Computed values

We ran r2SCAN+rVV10 on orthorhombic SrCuScTe3 [Cmcm] and found that its density is 5.83 g/cm³, its energy above competing phases is -7 meV/atom and its cohesive energy is 4.27 eV/atom. We ran r2SCAN+rVV10 on hexagonal ordered Hf0.25Zr0.75 [P63/mmc] and found that its net magnetic moment is 0.00 μB/atom. We ran the study of a defect (r2SCAN, along one configuration coordinate) on a Sc_Nb center in rhombohedral Li2TaNbO6 [R3] and found that its width of the defect's emission band at half its height, at 300 K is 0.74 eV and its defect's Huang-Rhys factor is 24.7. We ran r2SCAN on tetragonal NdRh2GeSi [P4/mmm] (remark: 4f levels left out) and found that its theoretical band gap is 0.00 eV. When a (001) slab of orthorhombic NdSmTe3 [Pnma] is calculated with r2SCAN+rVV10, the surface energy is 0.72 J/m2. We ran r2SCAN on orthorhombic NaInSn2 [P212121] and found that its energy of the cheapest swap of two unlike atoms is 0.16 eV. When tetragonal Sc2Fe [I4/mmm] is calculated with r2SCAN (remark: the magnetic order is undecided), the largest atomic moment is 0.37 μB, the magnetisation is 0.00 T, the size of the spin polarisation at Fermi level is 0.00 % and the lead of parallel spins over the best other order is -3 meV per magnetic atom. When Ti3Ru [Immm] is calculated with LDA, the volume is 14.7 Å³/atom. When orthorhombic SnTa2O6 [Pnma] is calculated with QSGW, the least direct gap by QSGW is 4.40 eV. We ran r2SCAN on monoclinic CaAl2O4 [P21] and found that its volume is 12.7 Å³/atom. In the lab, CaAl2O4 (P21/c) shows a volume of 12.73 Å³/atom (diffraction). We ran PBEsol on a (10-11) slab of rhombohedral Ba3Pt8Tl [R3m] and found that its surface energy is 1.16 J/m2. When orthorhombic In11VW12O48 [Cmmm] is calculated with r2SCAN+U, the formation energy is -2.10 eV/atom.